First-principles data

| compound | space group | case | experiment | method | remark | result |
|---|---|---|---|---|---|---|
| ThSeF2 | Pmmn | - | - | DFT-PBEsol | - | ε$_{s}$ 21 |
| rhombohedral Sc$_{2}$InGaN$_{4}$ | No. 160 | - | - | DFT-r2SCAN | doubtful | mean κ$_{lat}$ (T = 300 K) 5.392 W m-1 K-1; κ$_{ph}$ ∥ c at 300 K 3.068 W m-1 K-1; mean phonon thermal conductivity κ$_{ph}$ at 300 K, excluding phonon-isotope scattering 5.402 W m-1 K-1 |
| orthorhombic Mo$_{2}$TiSi$_{3}$ | No. 38 | -0.75% [010] uniaxial strain | - | DFT-r2SCAN | - | softest optical mode frequency at q = 0 (negative if unstable) 113.0 cm⁻¹ |
| AuPd3 | I4/mmm | on the lattice of AuCu3 | - | DFT-PBEsol | - | basal-plane resistivity scaling figure of merit (ρ$_{0λ}$) 6.123 10⁻¹⁶ Ω m²; ρ$_{0λ}$ along c 6.839 10⁻¹⁶ Ω m² |
| monoclinic Hg$_{3}$SSe$_{2}$ | No. 15 | - | - | DFT-HSE06 | - | effective mass of electrons 0.39 m_e |
| rhombohedral Sr$_{4}$N$_{2}$HBr | No. 166 | - | - | optB88-vdW | - | Voigt–Reuss–Hill shear modulus 30.61 GPa; aggregate Young's modulus Y (VRH) 74.97 GPa; elastic stiffness constant C$_{11}$ 99.27 GPa; elastic stiffness constant C$_{12}$ 29.13 GPa; elastic stiffness constant C$_{13}$ 21.73 GPa |
| trigonal CdZn$_{7}$Te$_{8}$ | No. 156 | - | - | DFT-PBEsol | - | effective mass of electrons 0.08 m_e |
| Rh3Au | Pm-3m | - | - | DFT-r2SCAN | - | volume 15 Å^3/atom |
| trigonal Mg$_{3}$Cd$_{2}$HgTe$_{6}$ | No. 156 | - | - | PET-MAD-S 1.6 (machine-learned potential) | - | Voigt–Reuss–Hill shear modulus 13.59 GPa; aggregate Young's modulus Y (VRH) 36.33 GPa; elastic stiffness constant C$_{11}$ 56.71 GPa; elastic stiffness constant C$_{12}$ 29.91 GPa; elastic stiffness constant C$_{13}$ 24.05 GPa; elastic stiffness constant C$_{33}$ 63.25 GPa |
| tetragonal TaTi$_{2}$W$_{3}$ | No. 123 | - | - | DFT-PBEsol | - | ΔE$_{f}$ 0.0 eV atom⁻¹ |
| NiAs-type MgTe | P63/mmc | +1.5% biaxial strain in the (0001) plane | - | DFT-r2SCAN | - | strain-induced change in total energy 3.928 meV per atom; mean in-plane stress (negative in compression) 1.557 GPa |
| orthorhombic HfSn$_{2}$GeO$_{8}$ | No. 35 | - | - | DFT (LDA) | - | hole effective mass (harmonic mean over directions) 1.539 m_e |
| orthorhombic ScInO$_{2}$ClBr | No. 25 | - | - | r2SCAN+D3(BJ) | - | average bond length from In to its 4 closest atoms 2.180 Å |
| trigonal HfZr$_{2}$SiC$_{4}$ | No. 156 | - | - | PET-OMAD-S (machine-learned potential) | - | ΔE$_{f}$ -0.1 eV atom⁻¹ |
| M'-gadolinium orthotantalate | - | - | - | TASK | - | theoretical band-gap energy 5.1 eV |
| Cd5ZnSSe5 | R3 | - | - | PET-MAD-S 1.6 (machine-learned potential) | - | elastic stiffness constant C$_{44}$ 12.86 GPa; ν$_{VRH}$ 0.359; longitudinal sound speed in the polycrystalline material 3.685 km s⁻¹; polycrystalline transverse sound velocity 1.726 km s⁻¹; θ$_{D}$ from elastic constants 192.6 K |
| orthorhombic Pb$_{4}$Se$_{2}$STe | No. 65 | - | - | LAK | doubtful | hole effective mass (harmonic mean over directions) 0.184 m_e |
| cubic Na$_{6}$OTe$_{2}$ | No. 225 | - | - | SevenNet-l3i5 (machine-learned potential) | without LO-TO splitting | highest phonon wavenumber at q = 0 (without LO–TO splitting) 393 cm⁻¹ |
| tetragonal W$_{2}$IrPt | No. 123 | - | - | DFT-r2SCAN | - | basal-plane resistivity scaling figure of merit (ρ$_{0λ}$) 7.665 10⁻¹⁶ Ω m²; ρ$_{0λ}$ along c 18.59 10⁻¹⁶ Ω m²; E − E(Pmm2) 42.12 meV per atom |
| tetragonal SrIrPdGa$_{2}$ | No. 119 | - | - | PET-OMAD-S (machine-learned potential) | - | softest optical mode frequency at q = 0 (negative if unstable) 101.8 cm⁻¹ |
| rhombohedral MoS$_{2}$ (moly disulfide) | No. 166 | - | MoS2 (R3m): volume = 17.73 Å³/atom (diffraction) | r2SCAN+rVV10 | - | volume 18 Å^3/atom |
| LaAu2Cd2 | I4/mmm | - | - | PET-OMat-S (machine-learned potential) | - | elastic stiffness constant C$_{11}$ 70.21 GPa; elastic stiffness constant C$_{12}$ 75.90 GPa; elastic stiffness constant C$_{13}$ 63.99 GPa; elastic stiffness constant C$_{33}$ 102.4 GPa; elastic stiffness constant C$_{44}$ 21.79 GPa |
| ScAgS2 | P3m1 | - | - | TASK | - | theoretical band-gap energy 2.4 eV |
| Y3ZnHgIn | I4/mmm | - | - | r2SCAN+SOC | - | average DOS within approximately ±0.4 eV of the Fermi level 0.680 states/eV per atom; alloy formation enthalpy from the P4/mmm parent compounds Y$_{3}$Zn$_{2}$In and Y$_{3}$Hg$_{2}$In 7.792 meV per atom |